Calculated properties

CeNiSn (Pnma), Pna2_1 starting structure / DFT (PBEsol) / mean atomic volume: 20 Å3/atom; vs observed: volume = 21.77 Å³/atom (diffraction)
Zr2Nb4C3 (P-3m1) / DFT (PBE) / D(E) averaged from about 0.2 eV below to about 0.2 eV above E_F: 0.620 states/eV per atom
HfSTe (P3m1), -2% uniaxial strain along [11-20] / AM05 / D(E) averaged from about 0.2 eV below to about 0.2 eV above E_F: 0.254 states/eV per atom / mean Fermi speed: 4.271 10⁵ m/s
CuPt-ordered GaAlAs2, uniaxially strained by -0.75% along [0001] / DFT (r2SCAN) (remark: without LO-TO splitting) / ω_max(Γ): 368 cm^-1
HfTiMoN3 (P3m1) / PET-OMat-S (machine-learned potential) / heat of formation: -1.2 eV per atom
MoCu2Al (P4/mmm) / MACE-MPA-0 (machine-learned potential) / heat of formation: 0.0 eV per atom
B27 TiSi, uniaxially strained by -1.2% along [010] / DFT-LDA / D(E) averaged from about 0.2 eV below to about 0.2 eV above E_F: 0.330 states/eV per atom
HfTa2Ge6 (C222), -3% isotropic strain within the (100) plane / DFT (PBEsol) / D(E) averaged from about 0.2 eV below to about 0.2 eV above E_F: 0.248 states/eV per atom / strain energy E_s: 40.31 meV atom⁻¹ / half-trace of the in-plane stress tensor (compression negative): -13.85 GPa
δ′-Ti2N, -0.75% isotropic strain within the (001) plane / PET-OMat-S (machine-learned potential) / mean atomic volume: 13 Å3/atom; vs observed: unstrained Ti2N (I41/amd): volume = 12.58 Å³/atom (diffraction)
GeSiO4 (P2) / MACE-MPA-0+D3(BJ) (machine-learned potential) / mean atomic volume: 13 Å3/atom
In4Se3S (P3m1) / PET-MAD-S 1.6+D3(BJ) (machine-learned potential) / Voigt–Reuss–Hill shear modulus: 15.59 GPa / Hill-averaged Young's modulus: 39.92 GPa / C11: 70.93 GPa / C12: 25.05 GPa / C13: 12.40 GPa / C33: 43.00 GPa
Sn5GeSi2 (Cm) / DFT (r2SCAN) / D(E) averaged from about 0.2 eV below to about 0.2 eV above E_F: 0.013 states/eV per atom
Sr2HfNbO6 (Pmmm) / DFT (r2SCAN) / heat of formation: -3.4 eV per atom
NbO2 (C2/m), +2.25% isotropic strain within the (001) plane / LAK / calculated electronic band gap: 0.0 eV; vs observed: unstrained NbO2 (I41/a): band gap = 0.88 eV
NaLi2Bi3S6 (C2/m), -1.5% isotropic strain within the (010) plane / hybrid DFT (HSE06) / calculated electronic band gap: 2.0 eV
LaSbTi2O6 (R3) / DFT (PBE) / net magnetization: 0.2 μB/atom
TiGeO4 (Cmmm) / PBE+U / mean atomic volume: 11 Å3/atom
Al2SeS (P-6m2) / r2SCAN+D3(BJ) / directionally averaged hole effective mass (harmonic mean): 0.541 m_0
Ta3Al2C3Si2 (R3m) / PET-OMAD-S (machine-learned potential) / Voigt–Reuss–Hill shear modulus: 96.25 GPa / Hill-averaged Young's modulus: 244.6 GPa / C11: 311.2 GPa / C12: 108.7 GPa / C13: 107.3 GPa / C33: 331.7 GPa
B2NP (P-6m2), pressure: 4.5 GPa / rSCAN / directionally averaged hole effective mass (harmonic mean): 0.111 m_0
TiHfSi4 (F222) / DFT (PBEsol) / mean atomic volume: 15 Å3/atom
Sn2SSe3 (P3m1) / LDA (VWN) / D(E) averaged from about 0.2 eV below to about 0.2 eV above E_F: 0.423 states/eV per atom
Cs2O6IBr (Cm) / SevenNet-0 (machine-learned potential) / Voigt–Reuss–Hill shear modulus: 8.38 GPa / Hill-averaged Young's modulus: 21.29 GPa / isotropic Poisson ratio (VRH): 0.270 / speed of sound (longitudinal, polycrystalline): 2.476 km s⁻¹ / polycrystalline transverse sound velocity: 1.390 km s⁻¹ / Debye temperature from elastic constants: 165.0 K
half-Heusler LiZnN / DFT (PBE) / calculated minimum direct energy gap: 0.495 eV; vs observed: band gap = 1.98 eV (photoacoustic spectroscopy)
Mg3ZnO4 (P3m1), +3% biaxial strain in the (11-20) plane, other dimensions held / mBJ / calculated minimum direct energy gap: 3.773 eV
K2NiZrO4 (F-43m) / DFT (PBE) / heat of formation: -1.7 eV per atom
beta-tin Ge (I41/amd) / DFT-LDA / D(E) averaged from about 0.2 eV below to about 0.2 eV above E_F: 0.382 states/eV per atom / mean Fermi speed: 13.78 10⁵ m/s
2H delafossite CuInO2 / DFT (r2SCAN) (remark: without LO-TO splitting) / ω_max(Γ): 724 cm^-1; vs observed: CuInO2 (3-layer polytype, R-3m): highest zone-centre phonon = 678 cm⁻¹ (powder, Raman)
InAl4Sb5 (R3m) / DFT (r2SCAN) / calculated electronic band gap: 1.2 eV
Na3ScCl6 (P21/c), -2.4% isotropic strain within the (001) plane / DFT (PBE) (remark: without LO-TO splitting) / ω_max(Γ): 317 cm^-1
Ru2Cl5Br (Amm2) / DFT-LDA (remark: doubtful: it includes the strain energy of another functional's geometry) / heat of formation: -0.8 eV per atom
clinocervantite (SbO2), uniaxially strained by +3% along [100] / PBE+D4 / lowest optical phonon frequency at Γ (imaginary shown as negative): 77.17 cm^-1